DFT results

- TaSe3 (tantalum triselenide) (space group #11): optB86b-vdW volume 21.6 Å^3/atom
- thulium sulfide (Tm5S7) (space group #12): r²SCAN+rVV10 volume 21.4 Å^3/atom
- Zn2Ge5N8 (space group P-42m): r2SCAN volume 11.5 Å^3/atom
- Re4Co3Ru (space group P-6m2): r2SCAN volume 13.2 Å^3/atom
- B1 aluminum nitride: r2SCAN volume 8.2 Å^3/atom; vs lab value: AlN (P63mc): volume 10.43 Å³/atom (diffraction)
- BaMg3Ag2 intermetallic (space group #191): r2SCAN volume 25.5 Å^3/atom
- Hf3STe5 (space group #156): r2SCAN volume 30.8 Å^3/atom
- zinc metasilicate ilmenite: r2SCAN volume 9.0 Å^3/atom; vs lab value: ZnSiO3 (C2/c): volume 11.05 Å³/atom (diffraction)
- CsYHf2O6 (space group P-4): r²SCAN0 volume 18.7 Å^3/atom
- Al2TiO5 (space group Pnnm): HSE06 volume 11.7 Å^3/atom
- ZrO (zirconium monoxide) (space group #12): r2SCAN volume 13.7 Å^3/atom; vs lab value: ZrO (Fm-3m): volume 12.33 Å³/atom (diffraction)
- Ag2CdGeTe4 (space group #119): r2SCAN volume 25.9 Å^3/atom
- scandium titanium nitride (Sc2TiN3) (space group #164): r2SCAN volume 10.6 Å^3/atom
- La2O8S2Ta3 (space group #58): r2SCAN volume 14.9 Å^3/atom
- barium magnesium cadmium arsenide (Ba3MgCd5As6) (space group #62): HSE06+D3 volume 25.6 Å^3/atom
- calcium tin sulfide (CaSn2S4) (space group #65): r²SCAN+rVV10 volume 23.1 Å^3/atom